Simulation summary

formula & space group & case & method & remark & result & measured \\
\hline
1T-ZrSe2 & P-3m1 & - & r2SCAN-L & - & volume 26.7 Å³ per atom & - \\
CsIO3 & R3m & on the r2SCAN structure & LC-ωPBE & - & calculated least direct gap 9.44 eV & band gap 4.2 eV (powder) \\
hexagonal ZnCaOS & P6_3mc & - & DFT-PBEsol & - & lattice constant a 3.726 Å; lattice constant c 11.251 Å & a = 3.757 Å (hexagonal) \\
NiSO4 & Cmcm & - & HSE06+D3 & D3 may have made this false & calculated band gap 5.07 eV & - \\
Eu2ZnGe2OS6 & P-421m & - & optB86b-vdW & in its own antiferromagnetic order & magnetic moment 0.00 μB per atom & - \\
wurtzite CuH & - & - & r2SCAN, Reuss's bound at 300 K & - & bulk modulus 103 GPa & bulk modulus 72.5 GPa (298 K, DAC XRD compression) \\
Nb3Au & Pm-3n & - & MS2 & - & formation energy -0.15 eV per atom & - \\
calcite-type GaBO3 & R-3c & - & DFT-HSE06 & - & calculated least direct gap 6.24 eV & - \\